YAlO3 (R-3c), (11-20) surface, 7.9 Å film
functional: DFT-PBE
ionisation energy: 6.48 eV

monoclinic Bi₄S₃Te₃ (Cm, no. 8), (010) face, 6.3 Å film
functional: DFT-r2SCAN
remark: doubtful: the cell's symmetry or starting geometry may have kept it from a lower structure
ionisation energy: 5.07 eV

lead monoxide (PbO), substitutional Al impurity at the Pb site in a sheet, 25% Al
functional: WC
remark: doubtful
ionisation energy: 2.27 eV

tetragonal sodium mercury oxide Na₂HgO₂ (I4/mmm, no. 139), (110) face, 4.9 Å film
functional: DFT-PBE
ionisation energy: 4.77 eV

tetragonal calcium acetylide (CaC₂) (I4/mmm, no. 139), (001) face, 9.5 Å film
functional: DFT-r2SCAN
ionisation energy: 6.31 eV

alpha-quartz SiO2 (P3221), (0001) surface, 5.5 Å film
functional: DFT-PBE
ionisation energy: 8.28 eV
experiment: SiO2 (amorphous): ionisation energy 9.4 eV

chalcopyrite InGaP₂, (110) face, 6.0 Å film
functional: DFT-PBE
ionisation energy: 5.29 eV

alpha-GeSe (Pnma), sheet, 3 layers
functional: DFT (LDA)
ionisation energy: 4.67 eV
experiment: GeSe (orthorhombic (GeS-type, Pnma)): ionisation energy 5.47 eV (photoemission)

hexagonal MoSSe (P6₃mc, no. 186), ultrathin sheet, 2 layers
functional: DFT (LDA)
remark: doubtful
ionisation energy: 6.06 eV

rhombohedral indium gallium oxide InGaO₃ (R-3, no. 148), (0001) face, 4.7 Å film
functional: PBE+D3
ionisation energy: 5.13 eV

tetragonal K₂BrI (P4/mmm, no. 123), (110) face, 14.8 Å film
functional: DFT-r2SCAN
ionisation energy: 5.51 eV

orthorhombic strontium calcium hydride SrCaH₄ (Pmc2₁, no. 26), (010) face, 13.9 Å film
functional: DFT-PBEsol
ionisation energy: 3.87 eV